Computed values

Compound; Symmetry; System; Theory; Result; experiment
LaTe2; No. 28; -; r²SCAN+rVV10; atomic volume 32.0 Å^3/atom; LaTe2 (P4/nmm): volume = 31.74 Å³/atom (diffraction)
Cr2SnO6; P42/mnm; -; PBE; net spin moment 0.44 μ_B/atom; -
RbOsO3F3; R3; -; r2SCAN; ΔHf -1.86 eV atom⁻¹; -
NiPTh; No. 194; -; r2SCAN; atomic volume 18.3 Å^3/atom; -
CdSe; Fm-3m; -; r²SCAN+rVV10; net spin moment 0.00 μ_B/atom; -
alpha-Bi2O3; -; -; r²SCAN+U; calculated minimum direct energy gap 2.97 eV; Bi2O3 (β, tetragonal, P-421c): band gap = 2.58 eV
AlCuNa2P2; No. 72; -; PBEsol, at 300 K with vibrations; mean atomic volume at T = 300 K from the PBEsol functional with lattice vibrations 18.15 Å^3/atom; -
HNa; No. 216; -; PBE; calculated bandgap 3.60 eV; -
AgB2LuPt6; No. 191; -; r2SCAN; "G 57.3 GPa; elastic modulus 157 GPa"; -
Ba2Cs2O9U2; No. 5; spin polarisation off; r2SCAN; atomic volume 18.6 Å^3/atom; -
B20 CoSi; P213; -; LDA; atomic volume 10.3 Å^3/atom; -
Ge3O8Sr2; No. 12; -; HSE06; ΔHf -2.17 eV atom⁻¹; -
AlF6K2Na; No. 225; -; r2SCAN; "G 33.7 GPa; elastic modulus 84 GPa"; -
C4Cu2HgN4; No. 6; -; r²SCAN+rVV10; calculated minimum direct energy gap 2.14 eV; -
Bi3TiZr2; No. 194; -; r2SCAN; "G 39 GPa; elastic modulus 102 GPa"; -
AlLiO2; No. 33; -; r2SCAN; "mass density 2.72 g/cm3; energy relative to the most stable decomposition products 6 meV/atom; atomization energy per atom 5.68 eV atom⁻¹"; density = 2.685 g/cm³ (β, orthorhombic)
B2NiO4; No. 15; -; r²SCAN+rVV10; ΔHf -2.22 eV atom⁻¹; -
Cl4CuNaRb2; No. 70; -; PBE; net spin moment 0.00 μ_B/atom; -
AsLa2LiS3Sr; No. 31; -; r2SCAN; energy relative to the most stable decomposition products 98 meV/atom; -
Cu2O4Zn; No. 74; -; r2SCAN; atomic volume 10.2 Å^3/atom; -
ErNaSe2; No. 227; -; PBE; ΔHf -1.70 eV atom⁻¹; -
O6ScW2; No. 136; -; r2SCAN; calculated bandgap 0.00 eV; -
BaPtO3; P63mc; -; r2SCAN; net spin moment 0.00 μ_B/atom; -
Lu12Ni2Tl3; I4/mmm; -; r2SCAN; "mass density 10.90 g/cm3; energy relative to the most stable decomposition products 13 meV/atom; atomization energy per atom 4.25 eV atom⁻¹; total density of states (TDOS) at EF 0.66 per eV per atom"; -